DFT results

orthorhombic W₂Ru₅Ni (space group No. 38) by DFT-PBEsol → mean atomic volume 13.5 Å3/atom
Ba2Cu3 (space group R-3m) by DFT-r2SCAN → mean atomic volume 28.8 Å3/atom
tetragonal CoGe₂ (space group No. 140) by DFT-PBEsol → mean atomic volume 13.5 Å3/atom
rock-salt YSe (space group Fm-3m), +1.6% uniaxial strain along [001] by DFT (LDA) → mean atomic volume 22.8 Å3/atom [measured: unstrained YSe (Fm-3m): volume 23.19 Å³/atom (diffraction)]
monoclinic Ta₂Ru₃CrN₆ (space group No. 12) by DFT-PBEsol → mean atomic volume 9.7 Å3/atom
trigonal PbMg₅Se₄Te₂ (space group No. 156) by DFT-r2SCAN → mean atomic volume 30.6 Å3/atom
tetragonal In₄Ga₃AlAs₈ (space group No. 115), uniaxial strain ε = +1.5% along [110] by DFT-r2SCAN → mean atomic volume 25.6 Å3/atom
triclinic C₆Al₂Cl₁₀N₂S₄ (space group No. 2), pressurized to 1.5 GPa by HSE06+D3 → mean atomic volume 20.5 Å3/atom [measured: C6Al2Cl10N2S4 (P-1) at ambient pressure: volume 22.63 Å³/atom (293 K, diffraction)]
orthorhombic K₂TeI₂Br₂ (space group No. 59) by DFT-HSE06 → mean atomic volume 42.1 Å3/atom
hexagonal Pd₃Co (space group No. 194) by DFT-r2SCAN → mean atomic volume 14.2 Å3/atom
In6As5Sb (space group P3m1) by DFT-r2SCAN → mean atomic volume 29.6 Å3/atom
orthorhombic MnCr₆Ga₆ (space group No. 71) by DFT-PBEsol → mean atomic volume 13.7 Å3/atom
tetragonal Sr₄CaZn (space group No. 123), ε_biax = -1.2% in the (001) plane by DFT-r2SCAN → mean atomic volume 43.9 Å3/atom
trigonal CuNi₄Al₅ (space group No. 156), pressurized to 2 GPa by DFT-HSE06 → mean atomic volume 12.7 Å3/atom
Cd3Hg2Se5 (space group R3m) by DFT-r2SCAN → mean atomic volume 29.2 Å3/atom
monoclinic Bi₄Te₃S₃ (space group No. 8) by r2SCAN+D3(BJ) → mean atomic volume 31.1 Å3/atom
monoclinic PtTaCl₆ (space group No. 12) by r2SCAN+rVV10 → mean atomic volume 24.4 Å3/atom
trigonal Al₃B₃Sb₄As₂ (space group No. 156), ε_biax = -2.4% in the (0001) plane by AM05 → mean atomic volume 20.9 Å3/atom
tetragonal Au₅Li₄ (space group No. 139) by PET-OMat-S (machine-learned potential) → mean atomic volume 16.7 Å3/atom
Rh3Te2 (space group R32) by SCAN → mean atomic volume 19.6 Å3/atom [measured: Rh3Te2 (Cmcm): volume 17.70 Å³/atom (diffraction)]
BeZn6S7 (space group R3m) by DFT-r2SCAN → mean atomic volume 18.8 Å3/atom
Fe2PtAu3Ir2 (space group Pmmm) by MACE-MPA-0 (machine-learned potential) → mean atomic volume 15.4 Å3/atom
orthorhombic Ag₂HgSiS₄ (space group No. 31) by DFT-HSE06 → mean atomic volume 22.6 Å3/atom
tetragonal Ca₂CoPtN (space group No. 123) by TM → mean atomic volume 17.1 Å3/atom
TmCd3 (space group Pm-3m) by DFT-PBEsol → mean atomic volume 23.3 Å3/atom [measured: TmCd3 (Cmcm): volume 22.60 Å³/atom (diffraction)]
ZrMo2O8 (space group P-3m1), at 3 GPa by rev-vdW-DF2 → mean atomic volume 13.3 Å3/atom [measured: ZrMo2O8 (C2/c) at ambient pressure: volume 13.00 Å³/atom (diffraction)]
monoclinic Cu₄Ag₂Al₉ (space group No. 5) by DFT-r2SCAN → mean atomic volume 14.7 Å3/atom
C4F6 (space group R-3m) by MACE-MPA-0+D3(BJ) (machine-learned potential) (remark: doubtful: it relaxed to a cell whose proportions differ from the given one's by over 8%) → mean atomic volume 18.9 Å3/atom
rhombohedral TlSbF₆ (space group No. 166), initially R3̄m by MS2 → mean atomic volume 16.3 Å3/atom
tetragonal AgGaS₂, ε_biax = +2.4% in the (100) plane by DFT-r2SCAN → mean atomic volume 21.8 Å3/atom [measured: unstrained AgGaS2 (I-42d): volume 21.15 Å³/atom (diffraction)]
cubic LiNbRhTl (space group No. 216) by DFT-HSE06 → mean atomic volume 15.8 Å3/atom
orthorhombic Ta₂W₆NbCo (space group No. 38) by DFT-PBEsol → mean atomic volume 15.7 Å3/atom